Computed values

Task: estimate the PBE result for tetragonal Fe<sub>2</sub>NiNO (space group I4mm).
Answer: volume 10.2 Å³ per atom

Task: estimate the PET-OMat-S (machine-learned potential) result for orthorhombic ordered Hf<sub>0.2</sub>Ti<sub>0.2</sub>Zr<sub>0.6</sub>N (space group Imm2).
Answer: shear modulus (Hill average) 133.8 GPa, Young's modulus (Hill average) 339.0 GPa, highest zone-centre vibration of the computed cell 543.6 cm⁻¹, energy of mixing from Hf2Zr3N5 and Ti2Zr3N5 in the Immm structure 0.906 meV/atom, Poisson's ratio (Hill average) 0.267 and longitudinal speed of sound in a polycrystal 7.174 km/s

Q: What does LDA give for an orthorhombic ordered In<sub>0.5</sub>Al<sub>0.5</sub>P(110) slab (space group Pmc2<sub>1</sub>) (slab thickness = 10.4 Å) (remark: doubtful: it includes the strain energy of another functional's geometry)?
A: The surface energy is 0.80 J/m².

Task: estimate the r2SCAN result for rhombohedral YInAlGaO<sub>6</sub> (space group R3).
Answer: energy of formation -2.73 eV per atom

Task: estimate the SevenNet-l3i5 (machine-learned potential) result for Co2NiSi6 (space group Immm).
Answer: volume 12.9 Å³ per atom

Task: estimate the PBEsol result for an orthorhombic CoPtSi<sub>2</sub>(010) slab (space group Pmc2<sub>1</sub>) (slab thickness = 11.8 Å).
Answer: mean distance to the nearest neighbour 2.280 Å, distance between the film's outermost nuclei 10.51 Å and shortest distance between two atoms 2.247 Å

Experiment gives GaTe0.5Se0.5 (alloy, monoclinic, C2/m) a band gap of 1.8 eV (nanostructure, photoluminescence).
Q: What does r²SCAN+D3(BJ) give for hexagonal ordered GaTe<sub>0.5</sub>Se<sub>0.5</sub> (space group P-6m2)?
A: The computed widest gap near the Fermi level is 0.553 eV and the computed gap between filled and empty levels is 0.553 eV.

Q: What does PBEsol give for the point defect P<sub>Se</sub> in hexagonal MgSe<sub>2</sub> (space group P6<sub>3</sub>/mmc) (1 out of 16)?
A: The density of states within about 0.4 eV of the Fermi level is 0.231 states/eV per atom.

When WS2 (R3m) is measured, the smallest direct gap is 2.06 eV (3R, 77 K, A exciton transition energy, exciton binding not added).
Q: What does HSE06@PBE give for rhombohedral WS<sub>2</sub>?
A: The computed smallest direct gap is 2.362 eV.

Q: What does r2SCAN give for a trigonal PdNi<sub>2</sub>(10-10) slab (space group P-3m1) (slab thickness = 11.4 Å)?
A: The net moment is 0.63 μB per atom.

As measured, GeSe (Pnma) has a band gap of 1.26 eV (nanostructure, 4 layers, diffuse reflectance).
Task: estimate the LDA result for an isolated sheet of orthorhombic GeSe (number of layers: 1).
Answer: computed band gap 0.81 eV

Q: What does SevenNet-l3i5 (machine-learned potential) give for rhombohedral Co<sub>3</sub>NiO<sub>6</sub> (space group R3)?
A: The volume is 9.1 Å³ per atom.